| formula | space group | case | method | remark | result | expt. |
|---|---|---|---|---|---|---|
| La2NiO4 | I4/mmm | -1% biaxial strain in the (001) plane | r2SCAN meta-GGA | - | average DOS within approximately ±0.2 eV of the Fermi level 0.061 states/eV per atom; degree of spin polarisation around EF 6.32 %; maximum spin magnetic moment on a single atom 1.640 Bohr magnetons; strain energy per atom 2.359 meV atom⁻¹; average of the two in-plane principal stresses (tension taken as positive) -2.499 GPa | unstrained La2NiO4 (P42/ncm): ordered moment = 1.7 μB (for Ni, roughly) |
| Au1 Nb8 | I4/mmm | (001) biaxial strain, ε = +1% | r2SCAN meta-GGA | - | average DOS within approximately ±0.2 eV of the Fermi level 0.855 states/eV per atom; strain energy per atom 2.933 meV atom⁻¹; average of the two in-plane principal stresses (tension taken as positive) 2.501 GPa | - |
| Ba1 Ir1 O3 | P6_3/mmc | - | OFR2 | - | average DOS within approximately ±0.2 eV of the Fermi level 0.478 states/eV per atom | - |
| PdInF6 | P-1 | - | BEEF-vdW | doubtful: the average over energy may be far from the value at the Fermi level itself, and can even change the other way | average DOS within approximately ±0.2 eV of the Fermi level 0.597 states/eV per atom | - |
| Y2Ni2Ga3 | C2/m | +1.5% shear strain between [010] and [001] | r2SCAN meta-GGA | - | average DOS within approximately ±0.2 eV of the Fermi level 0.681 states/eV per atom; strain energy per atom 0.901 meV atom⁻¹; shear stress 1.119 GPa | - |
| Co3 Ga3 Mo1 Ti1 | P-4m2 | - | DFT (PBEsol) | - | average DOS within approximately ±0.2 eV of the Fermi level 0.676 states/eV per atom | - |
| Ru2 Y3 Zn4 | C2/m | (001) biaxial strain, ε = +1% | DFT (PBEsol) | - | average DOS within approximately ±0.2 eV of the Fermi level 0.558 states/eV per atom; strain energy per atom 1.423 meV atom⁻¹; average of the two in-plane principal stresses (tension taken as positive) 1.221 GPa | - |
| Ga1 Ni6 Ti1 | P4/mmm | strained +1.8% in shear between [100] and [001] | r2SCAN meta-GGA | - | average DOS within approximately ±0.2 eV of the Fermi level 0.763 states/eV per atom; strain energy per atom 1.573 meV atom⁻¹; shear stress 2.491 GPa | - |
| Co2 Ge1 Nb1 | Fm-3m | - | SCAN | - | average DOS within approximately ±0.2 eV of the Fermi level 0.315 states/eV per atom; average vF 4.448 10⁵ m/s; degree of spin polarisation around EF 81.21 %; maximum spin magnetic moment on a single atom 1.421 Bohr magnetons | - |
| Al5 Cu2 Ni2 Rh1 | P4mm | - | vdW-DF-cx | - | average DOS within approximately ±0.2 eV of the Fermi level 0.353 states/eV per atom | - |
| Ni1 Ru7 | P-6m2 | (10-10) biaxial strain, ε = -1.5% | mTASK | - | average DOS within approximately ±0.2 eV of the Fermi level 1.014 states/eV per atom | - |
| Al4 Cu1 Pt5 | P4/mmm | - | DFT-LDA | - | average DOS within approximately ±0.2 eV of the Fermi level 0.282 states/eV per atom | - |
| Cu3 S4 Sb1 | P-43m | -3% (110) biaxial strain, out-of-plane dimension fixed | r2SCAN meta-GGA | - | average DOS within approximately ±0.2 eV of the Fermi level 0.193 states/eV per atom; strain energy per atom 3.602 meV atom⁻¹; average of the two in-plane principal stresses (tension taken as positive) -1.418 GPa | - |
| Fe1 Ni2 S4 | C2/m | in the FeV2S4 lattice | DFT (PBEsol) | - | average DOS within approximately ±0.2 eV of the Fermi level 0.719 states/eV per atom; degree of spin polarisation around EF -30.23 %; Hill-averaged shear modulus GH 43.67 GPa; VRH Young's modulus 114.3 GPa; maximum spin magnetic moment on a single atom 0.804 Bohr magnetons; Poisson's ratio from the Hill-averaged bulk and shear moduli 0.308 | - |
| Cu6 Ga1 Sb1 | Pmm2 | - | DFT (PBEsol) | - | average DOS within approximately ±0.2 eV of the Fermi level 0.269 states/eV per atom | - |
| Au2 Cu1 Sn4 | R-3m | in the Au2AgSn4 lattice | HSE03+SOC | - | average DOS within approximately ±0.2 eV of the Fermi level 0.384 states/eV per atom | - |
| Cu1 Pd2 Rh2 | Cmcm | in the Ni2Pd2Cu lattice | DFT (PBEsol) | - | average DOS within approximately ±0.2 eV of the Fermi level 1.364 states/eV per atom | - |
| Ca1 Ir2 Sn7 | I4/mmm | - | HSE12 | - | average DOS within approximately ±0.2 eV of the Fermi level 0.292 states/eV per atom | - |
| CaLaY2Te4 | P2/m | +1.6% uniaxial strain along [001], other dimensions held | BEEF-vdW | - | average DOS within approximately ±0.2 eV of the Fermi level 0.618 states/eV per atom; strain energy per atom 2.012 meV atom⁻¹; uniaxial stress (tension positive) 1.229 GPa | - |
| Sr2FeIr4Ge3 | P-4m2 | +0.75% uniaxial strain along [110] | MGGAC | - | average DOS within approximately ±0.2 eV of the Fermi level 0.480 states/eV per atom; degree of spin polarisation around EF -32.05 %; maximum spin magnetic moment on a single atom 3.253 Bohr magnetons | - |
| RuZrNbN2 | R3m | -1% uniaxial strain along [0001] | DFT (PBEsol) | - | average DOS within approximately ±0.2 eV of the Fermi level 0.572 states/eV per atom; strain energy per atom 1.403 meV atom⁻¹; uniaxial stress (tension positive) -3.506 GPa | - |
| Ba3 Sn4 Zn2 | C2/m | (001) biaxial strain, ε = -1% | DFT (PBEsol) | - | average DOS within approximately ±0.2 eV of the Fermi level 0.298 states/eV per atom; strain energy per atom 1.934 meV atom⁻¹; average of the two in-plane principal stresses (tension taken as positive) -0.994 GPa | - |
| Ag3 Ta5 | Cmm2 | - | DFT (PBEsol) | - | average DOS within approximately ±0.2 eV of the Fermi level 0.875 states/eV per atom | - |
| As3 Ir4 La2 Mn1 | P-4m2 | - | DFT (PBEsol) | not the ground state | average DOS within approximately ±0.2 eV of the Fermi level 0.537 states/eV per atom; degree of spin polarisation around EF 7.00 %; maximum spin magnetic moment on a single atom 2.148 Bohr magnetons | - |
| Cu1 K2 Li2 Pd1 S4 | Cm | - | HSE06 hybrid DFT | - | average DOS within approximately ±0.2 eV of the Fermi level 0.216 states/eV per atom | - |
| TaIr2Co | Ama2 | - | r2SCAN meta-GGA | - | average DOS within approximately ±0.2 eV of the Fermi level 0.520 states/eV per atom; Hill-averaged shear modulus GH 170.9 GPa; VRH Young's modulus 435.3 GPa; Poisson's ratio from the Hill-averaged bulk and shear moduli 0.274; longitudinal sound velocity vl (polycrystalline) 5.430 km s⁻¹; transverse wave speed cT in a polycrystalline solid 3.031 km s⁻¹ | - |
| Ag1 Co1 Cu4 Sn2 | Pmm2 | (010) biaxial strain, ε = +1% | r2SCAN meta-GGA | - | average DOS within approximately ±0.2 eV of the Fermi level 0.302 states/eV per atom; degree of spin polarisation around EF -13.65 %; maximum spin magnetic moment on a single atom 1.687 Bohr magnetons; strain energy per atom -9.519 meV atom⁻¹; average of the two in-plane principal stresses (tension taken as positive) 0.876 GPa | - |
| Nb2 Ru3 Ta3 | Cmmm | - | WC | - | average DOS within approximately ±0.2 eV of the Fermi level 0.722 states/eV per atom | - |
| Al3 La1 Ni4 | R-3m | - | vdW-DF-C09 | - | average DOS within approximately ±0.2 eV of the Fermi level 0.580 states/eV per atom | - |
| Ge1 Ru3 | P6_3/mmc | - | r2SCAN meta-GGA | - | average DOS within approximately ±0.2 eV of the Fermi level 1.434 states/eV per atom | - |
| Nb5 Se4 | I4/m | strained +2.25% in shear between [001] and [100] | r2SCAN meta-GGA | - | average DOS within approximately ±0.2 eV of the Fermi level 0.517 states/eV per atom; strain energy per atom 2.271 meV atom⁻¹; shear stress 1.692 GPa | - |
| As1 Hf4 S1 Si2 | P-6m2 | - | DFT-LDA | - | average DOS within approximately ±0.2 eV of the Fermi level 0.334 states/eV per atom | - |